Simulation summary

Compound  Symmetry  Case  Method  Remark  Result  expt.
Co3NiCu2  P4mm  -  PET-OMat-S (machine-learned potential)  -  polycrystalline shear modulus in the Voigt-Reuss-Hill approximation 75.17 GPa; E_VRH 196.5 GPa; elastic modulus C11 304.8 GPa; elastic modulus C12 70.61 GPa; elastic modulus C13 138.4 GPa; elastic modulus C33 223.3 GPa  -
KTaO2  P63/mmc  -  GGA-PBEsol  -  polycrystalline shear modulus in the Voigt-Reuss-Hill approximation 103.2 GPa; E_VRH 254.8 GPa; elastic modulus C11 349.0 GPa; elastic modulus C12 107.4 GPa; elastic modulus C13 60.58 GPa  -
La2RuFeSi4  Amm2  -  PET-OMat-S (machine-learned potential)  -  polycrystalline shear modulus in the Voigt-Reuss-Hill approximation 68.03 GPa; E_VRH 167.8 GPa; Poisson's ratio (Voigt–Reuss–Hill average) 0.233; longitudinal sound velocity v_l (polycrystalline) 5.668 km/s; polycrystalline shear wave velocity 3.343 km/s; θ_D^el 415.8 K  -
Zn2SnTe3  P-3m1  -  MACE-MPA-0 (machine-learned potential)  -  polycrystalline shear modulus in the Voigt-Reuss-Hill approximation 17.93 GPa; E_VRH 47.51 GPa; elastic modulus C11 66.05 GPa; elastic modulus C12 35.38 GPa; elastic modulus C13 32.90 GPa; elastic modulus C33 72.96 GPa  -
RbTlSc2Se4  P-6m2  on the lattice of RbTlSc2S4  GAM  -  polycrystalline shear modulus in the Voigt-Reuss-Hill approximation 30.72 GPa; E_VRH 79.67 GPa; elastic modulus C11 95.94 GPa; elastic modulus C12 43.56 GPa; elastic modulus C13 48.86 GPa  -
Ir2PbB2  I4/mmm  -  PET-OMAD-S (machine-learned potential)  -  polycrystalline shear modulus in the Voigt-Reuss-Hill approximation 16.92 GPa; E_VRH 49.00 GPa; elastic modulus C11 224.6 GPa; elastic modulus C12 143.3 GPa; elastic modulus C13 110.7 GPa; elastic modulus C33 236.1 GPa  -
BiInO3  Pnma  -  SevenNet-l3i5 (machine-learned potential)  -  polycrystalline shear modulus in the Voigt-Reuss-Hill approximation 48.13 GPa; E_VRH 128.4 GPa; Poisson's ratio (Voigt–Reuss–Hill average) 0.334; longitudinal sound velocity v_l (polycrystalline) 4.716 km/s; polycrystalline shear wave velocity 2.352 km/s; θ_D^el 324.5 K  -
Ni2BiSbAs2  P21  -  PET-OMat-S (machine-learned potential)  -  polycrystalline shear modulus in the Voigt-Reuss-Hill approximation 37.14 GPa; E_VRH 98.26 GPa; Poisson's ratio (Voigt–Reuss–Hill average) 0.323; longitudinal sound velocity v_l (polycrystalline) 4.041 km/s; polycrystalline shear wave velocity 2.067 km/s; θ_D^el 258.2 K  -
Sn5SiGe6  P3m1  -  PET-OMAD-S (machine-learned potential)  -  polycrystalline shear modulus in the Voigt-Reuss-Hill approximation 25.87 GPa; E_VRH 66.62 GPa; elastic modulus C11 90.88 GPa; elastic modulus C12 34.96 GPa; elastic modulus C13 29.69 GPa; elastic modulus C33 99.62 GPa  -
Ag3SeH  Pm-3m  -  GGA-PBEsol  -  polycrystalline shear modulus in the Voigt-Reuss-Hill approximation 17.28 GPa; E_VRH 49.01 GPa; elastic modulus C11 117.5 GPa; elastic modulus C12 91.41 GPa; elastic modulus C44 20.83 GPa; Poisson's ratio (Voigt–Reuss–Hill average) 0.418  -
Cu2ZnSiSSe3  Cm  -  PET-OMat-S (machine-learned potential)  -  polycrystalline shear modulus in the Voigt-Reuss-Hill approximation 30.54 GPa; E_VRH 79.59 GPa; Poisson's ratio (Voigt–Reuss–Hill average) 0.303; longitudinal sound velocity v_l (polycrystalline) 4.710 km/s; polycrystalline shear wave velocity 2.504 km/s; θ_D^el 302.6 K  -
NbMo2Ge2Si4  Fmm2  -  PET-OMAD-S (machine-learned potential)  -  polycrystalline shear modulus in the Voigt-Reuss-Hill approximation 132.0 GPa; E_VRH 317.2 GPa; Poisson's ratio (Voigt–Reuss–Hill average) 0.202; longitudinal sound velocity v_l (polycrystalline) 7.068 km/s; polycrystalline shear wave velocity 4.321 km/s; θ_D^el 587.2 K  -
BaCu2O3  Cmmm  -  MACE-MPA-0 (machine-learned potential)  -  polycrystalline shear modulus in the Voigt-Reuss-Hill approximation 42.75 GPa; E_VRH 109.6 GPa; highest Γ-point phonon frequency of the simulation cell 571.3 cm⁻¹; Poisson's ratio (Voigt–Reuss–Hill average) 0.282; longitudinal sound velocity v_l (polycrystalline) 5.031 km/s; polycrystalline shear wave velocity 2.772 km/s  -
LiGaC  P63/mmc  -  PET-OMAD-S (machine-learned potential)  -  polycrystalline shear modulus in the Voigt-Reuss-Hill approximation 45.46 GPa; E_VRH 114.9 GPa; elastic modulus C11 278.5 GPa; elastic modulus C12 148.7 GPa; elastic modulus C13 -2.27 GPa; elastic modulus C33 83.31 GPa  -
Y3ScGa4  Im-3m  -  PET-OMAD-S (machine-learned potential)  -  polycrystalline shear modulus in the Voigt-Reuss-Hill approximation 34.38 GPa; E_VRH 88.65 GPa; elastic modulus C11 91.58 GPa; elastic modulus C12 59.39 GPa; elastic modulus C44 56.81 GPa; Poisson's ratio (Voigt–Reuss–Hill average) 0.289  -
ZrNiSi  P63mc  -  PET-OMat-S (machine-learned potential)  -  polycrystalline shear modulus in the Voigt-Reuss-Hill approximation 90.96 GPa; E_VRH 227.0 GPa; elastic modulus C11 271.0 GPa; elastic modulus C12 100.4 GPa; elastic modulus C13 98.17 GPa; elastic modulus C33 222.3 GPa  -
Sr2CuWO6  C2/m  -  SevenNet-l3i5 (machine-learned potential)  -  polycrystalline shear modulus in the Voigt-Reuss-Hill approximation 38.43 GPa; E_VRH 102.0 GPa; Poisson's ratio (Voigt–Reuss–Hill average) 0.326; longitudinal sound velocity v_l (polycrystalline) 4.787 km/s; polycrystalline shear wave velocity 2.430 km/s; θ_D^el 342.8 K  Sr2CuWO6 (I4/m): Debye temperature 361 K (polycrystal, calorimetric, T^3 term of the heat capacity below 10 K)
InGa2AlSb4  P-42m  -  GGA-PBEsol  doubtful: differences from other cells or methods may come from unequal k-meshes, smearings or other settings  polycrystalline shear modulus in the Voigt-Reuss-Hill approximation 25.82 GPa; E_VRH 65.82 GPa; elastic modulus C11 72.61 GPa; elastic modulus C12 36.04 GPa; elastic modulus C13 36.58 GPa; elastic modulus C33 74.53 GPa  -
LiYO2  P4/nmm  -  rev-vdW-DF2  -  polycrystalline shear modulus in the Voigt-Reuss-Hill approximation 31.73 GPa; E_VRH 87.30 GPa; elastic modulus C11 230.8 GPa; elastic modulus C12 57.26 GPa; elastic modulus C13 60.62 GPa  -
NbMnPt4Al2  P4/mmm  -  PET-OMat-S (machine-learned potential)  not the ground state  polycrystalline shear modulus in the Voigt-Reuss-Hill approximation 55.96 GPa; E_VRH 152.1 GPa; highest Γ-point phonon frequency of the simulation cell 305.7 cm⁻¹; Poisson's ratio (Voigt–Reuss–Hill average) 0.359; longitudinal sound velocity v_l (polycrystalline) 4.364 km/s; polycrystalline shear wave velocity 2.046 km/s  -
Re5In  Cmmm  -  SevenNet-l3i5 (machine-learned potential)  -  polycrystalline shear modulus in the Voigt-Reuss-Hill approximation 54.90 GPa; E_VRH 154.1 GPa; Poisson's ratio (Voigt–Reuss–Hill average) 0.403; longitudinal sound velocity v_l (polycrystalline) 4.323 km/s; polycrystalline shear wave velocity 1.741 km/s; θ_D^el 233.1 K  -
In7PAs4Sb2  R3m  -  GGA-PBEsol  -  polycrystalline shear modulus in the Voigt-Reuss-Hill approximation 23.98 GPa; E_VRH 62.36 GPa; elastic modulus C11 87.99 GPa; elastic modulus C12 36.53 GPa; elastic modulus C13 30.76 GPa; elastic modulus C33 96.28 GPa  -
Mn3CoNi12  P4/mmm  -  SevenNet-0 (machine-learned potential)  -  polycrystalline shear modulus in the Voigt-Reuss-Hill approximation 60.77 GPa; E_VRH 163.7 GPa; elastic modulus C11 240.0 GPa; elastic modulus C12 150.0 GPa; elastic modulus C13 150.2 GPa; elastic modulus C33 227.8 GPa  -
ZrTiV3Ir  R3m  -  PET-OMat-S (machine-learned potential)  -  polycrystalline shear modulus in the Voigt-Reuss-Hill approximation 52.94 GPa; E_VRH 143.9 GPa; elastic modulus C11 224.7 GPa; elastic modulus C12 129.8 GPa; elastic modulus C13 141.3 GPa; elastic modulus C33 271.8 GPa  -
HfZn3AlGa2  P1  -  PET-MAD-S 1.6 (machine-learned potential)  -  polycrystalline shear modulus in the Voigt-Reuss-Hill approximation 47.93 GPa; E_VRH 121.1 GPa; highest Γ-point phonon frequency of the simulation cell 336.2 cm⁻¹; total energy minus that of the C2/m configuration in which 67% of pairs are unlike 2.519 meV atom⁻¹; Poisson's ratio (Voigt–Reuss–Hill average) 0.263; longitudinal sound velocity v_l (polycrystalline) 4.548 km/s  -
Pt2ZnSn4  R-3m  -  PET-OMAD-S (machine-learned potential)  -  polycrystalline shear modulus in the Voigt-Reuss-Hill approximation 26.33 GPa; E_VRH 72.04 GPa; elastic modulus C11 118.3 GPa; elastic modulus C12 76.32 GPa; elastic modulus C13 69.16 GPa; elastic modulus C33 155.9 GPa  -
Ba2IrPdIn4  Amm2  -  PET-OMat-S (machine-learned potential)  -  polycrystalline shear modulus in the Voigt-Reuss-Hill approximation 15.91 GPa; E_VRH 42.46 GPa; Poisson's ratio (Voigt–Reuss–Hill average) 0.334; longitudinal sound velocity v_l (polycrystalline) 2.864 km/s; polycrystalline shear wave velocity 1.429 km/s; θ_D^el 158.2 K  -
Ga3Al3N5P  Pmm2  -  SevenNet-0 (machine-learned potential)  -  polycrystalline shear modulus in the Voigt-Reuss-Hill approximation 68.16 GPa; E_VRH 178.1 GPa; Poisson's ratio (Voigt–Reuss–Hill average) 0.307; empirically predicted hardness H_V 10.29 GPa; longitudinal sound velocity v_l (polycrystalline) 7.536 km/s; polycrystalline shear wave velocity 3.979 km/s  -
CuAlSTe  I212121  -  PET-OMat-S (machine-learned potential)  -  polycrystalline shear modulus in the Voigt-Reuss-Hill approximation 27.54 GPa; E_VRH 71.73 GPa; Poisson's ratio (Voigt–Reuss–Hill average) 0.302; longitudinal sound velocity v_l (polycrystalline) 4.640 km/s; polycrystalline shear wave velocity 2.471 km/s; θ_D^el 288.9 K  -
HfRuBr6  P-31m  -  rev-vdW-DF2  -  polycrystalline shear modulus in the Voigt-Reuss-Hill approximation 8.91 GPa; E_VRH 22.07 GPa; elastic modulus C11 21.16 GPa; elastic modulus C12 5.10 GPa; elastic modulus C13 7.11 GPa  -
ScZr4Tl5  P4/mmm  -  PET-OMat-S (machine-learned potential)  -  polycrystalline shear modulus in the Voigt-Reuss-Hill approximation 37.53 GPa; E_VRH 97.16 GPa; elastic modulus C11 125.3 GPa; elastic modulus C12 46.20 GPa; elastic modulus C13 62.96 GPa; elastic modulus C33 114.2 GPa  -
fluorite CeO2  -  -  rVV10+U  -  polycrystalline shear modulus in the Voigt-Reuss-Hill approximation 74.57 GPa; E_VRH 196.9 GPa; elastic modulus C11 344.8 GPa; elastic modulus C12 101.1 GPa; elastic modulus C44 53.07 GPa  shear modulus 82.7 GPa (cubic fluorite, ceramic, ultrasonic shear sound speed and XRD density), Young's modulus 200 GPa (ceramic, 297 K), C11 403 GPa (fluorite, single crystal, 298 K), C12 105 GPa (Brillouin scattering), C44 60 GPa (fluorite, single crystal, 298 K)